Bi6Sr4O13 (space group No. 38), non-spin-polarized by HSE06 → volume 18.2 A^3/atom
KW5ReAsTe7 (space group Pm) by r2SCAN → volume 29.4 A^3/atom
InPt2P (space group No. 115) by r²SCAN+rVV10 → volume 21.4 A^3/atom
Y5Se6S2 (space group No. 212) by r2SCAN → volume 29.3 A^3/atom
Ni6BP2 (space group No. 189) by r2SCAN → volume 10.0 A^3/atom
Ti6Sc2N7 (space group No. 225) by PBEsol → volume 10.4 A^3/atom
WSc8N10 (space group No. 12) by LDA → volume 11.1 A^3/atom
PtNi (space group No. 156) by r2SCAN → volume 13.4 A^3/atom
ordered HfGe0.5Si1.5 (space group No. 5) by r2SCAN → volume 16.4 A^3/atom
Zr6In2C3S6 (space group No. 148) by r2SCAN → volume 19.2 A^3/atom
Mo3Ni11C2 (space group Cmmm) by r2SCAN → volume 11.1 A^3/atom
Fe7Ti4Si (space group No. 164) by r2SCAN → volume 13.2 A^3/atom
Sb9Te (space group R-3m) by r²SCAN+rVV10 → volume 31.0 A^3/atom
Mn10B4AsP (space group No. 97) by r2SCAN → volume 10.3 A^3/atom
In2CaP2 (space group No. 187) by HSE06+D3 → volume 23.8 A^3/atom [observed: In2CaP2 (P63/mmc): volume = 24.39 Å³/atom (90 K, diffraction)]
SnPt6Ti (space group No. 166) by r2SCAN → volume 15.7 A^3/atom
PtTiB (space group No. 164) by r2SCAN → volume 12.1 A^3/atom
NiZnP2S6 (space group No. 5) by r²SCAN+rVV10 → volume 19.2 A^3/atom
Li2MgTi3O8 (space group P4332) by r2SCAN → volume 10.5 A^3/atom
AlInTlKTe4 (space group No. 125) by r²SCAN+rVV10 → volume 32.4 A^3/atom
lead hafnate (space group No. 148) by r2SCAN → volume 17.4 A^3/atom [observed: PbHfO3 (Pbam): volume = 14.12 Å³/atom (diffraction)]
Hf4CuLi7O12 (space group No. 3) by r2SCAN → volume 10.1 A^3/atom
AuPd5RhNi25Ge30BAs (space group No. 6) by r2SCAN → volume 13.8 A^3/atom
Ga18GdB5N24 (space group No. 1) by r2SCAN → volume 10.6 A^3/atom
FeCoMg30O32 (space group No. 123) by r²SCAN+U → volume 9.3 A^3/atom
SiPCl (space group No. 160) by r²SCAN+rVV10 → volume 22.6 A^3/atom
wadeite-type TiRb2Si3O9 by r2SCAN → volume 13.8 A^3/atom [observed: volume = 13.65 Å³/atom (diffraction)]
Cs2CaH4 (space group I4/mmm) by r²SCAN+rVV10 → volume 22.7 A^3/atom
AlInCs2O4 (space group No. 82) by r2SCAN → volume 19.0 A^3/atom
Ga7BN8 (space group No. 8) by r2SCAN → volume 10.6 A^3/atom
BaGeSi5N8 (space group No. 31) by HSE06 → volume 12.2 A^3/atom
RbPtCu5AlAs2 (space group P3m1) by r2SCAN → volume 17.8 A^3/atom